Computed values

Q: What does PET-OMAD-S (machine-learned potential) give for dibarium silicide (Pnma, No. 62)?
A: The volume is 36.2 Å³/atom.

Task: estimate the r2SCAN meta-GGA result for L12 TaCo₃ (Pm3̄m, No. 221).
Answer: lattice constant a 3.602 Å, density 12.71 g/cm³ and mean distance to the nearest neighbour 2.547 Å
In the lab, it shows a = 3.647 Å (α, fcc) and a density of 12.25 g/cm³ (α, Cu3Au type, X-ray density, metastable phase, X-ray diffraction).

Q: What does AM05 give for RuIrGeV (P4mm)?
A: The volume is 13.5 Å³/atom.

Q: What does PET-OMat-S (machine-learned potential) give for B1 In2 P3 (I4̄m2, No. 119)?
A: The lowest optical phonon at the zone centre (negative if imaginary) is 57.15 cm⁻¹, the mean lattice thermal conductivity at 300 K is 9.901 W/(m K), the lattice thermal conductivity across the c axis at 300 K is 10.81 W/(m K) and the mean lattice thermal conductivity at 300 K with a single isotope of each element is 9.948 W/(m K).

Task: estimate the GGA-PBEsol result for MgZn2O3 (P3m1) (+1.5% uniaxial strain along [0001], other dimensions held).
Answer: mean distance to the nearest neighbour 1.978 Å, shortest distance from Mg to its first shell of neighbours 1.970 Å and longest distance from Mg to its first shell of neighbours 1.992 Å

Task: estimate the GGA-PBEsol result for NiAs-type SnCu ((0001) plane strained biaxially by +2.4%).
Answer: theoretical band gap 0.00 eV

Q: What does GGA-PBEsol give for Al1 B1 N2 (R3m, No. 160) (ε_[0001] = +0.5%, uniaxial) (remark: doubtful)?
A: The lattice thermal conductivity along the c axis at 300 K is 39.24 W/(m K).

Q: What does PBE0 give for ruthenium diselenide (Pnnm, No. 58) (using the FeSe₂ cell parameters)?
A: The theoretical band gap is 2.00 eV.
Experimentally, unstrained RuSe2 (Pa-3) has a band gap of 0.9 eV.

Task: estimate the PBE+D4+U result for zinc-blende ZnS (F4̄3m, No. 216).
Answer: volume 19.0 Å³/atom
In the lab, it shows a volume of 19.09 Å³/atom (diffraction).

Q: What does DFT-LDA give for N4 Nb1 Ta2 Ti1 (I4̄m2, No. 119)?
A: The density of states within about 0.2 eV of the Fermi level is 0.456 states/eV per atom.

Task: estimate the GGA-PBEsol result for 2H-carborundum (P6₃mc, No. 186) ((0001) biaxial strain, ε_∥ = +3%, ε_⊥ = 0).
Answer: mean distance to the nearest neighbour 1.911 Å, shortest distance from Si to its first shell of neighbours 1.911 Å and longest distance from Si to its first shell of neighbours 1.929 Å

Task: estimate the GGA-PBEsol result for InAlP2 (R-3m) (on the lattice of InGaP2).
Answer: resistivity at 300 K 51.3 μΩ cm

Task: estimate the r2SCAN meta-GGA result for zinc-blende gallium monoarsenide (under 6 GPa).
Answer: volume 21.2 Å³/atom
In experiments on GaAs (F-43m) at ambient pressure, the volume is 22.59 Å³/atom (diffraction).

Task: estimate the GGA-PBEsol result for Mg1 Se3 Zn2 (I4̄m2, No. 119).
Answer: electron effective mass 0.12 m_e

Task: estimate the optB88-vdW result for B2 MgAg (Pm3̄m, No. 221) ((110) biaxial strain, ε_∥ = +2.4%, ε_⊥ = 0) (remark: doubtful).
Answer: energy relative to the unstrained cell 10.33 meV/atom

Task: estimate the SevenNet-l3i5 (machine-learned potential) result for dimagnesium silicide (Fm3̄m, No. 225).
Answer: lowest optical phonon at the zone centre (negative if imaginary) 192.5 cm⁻¹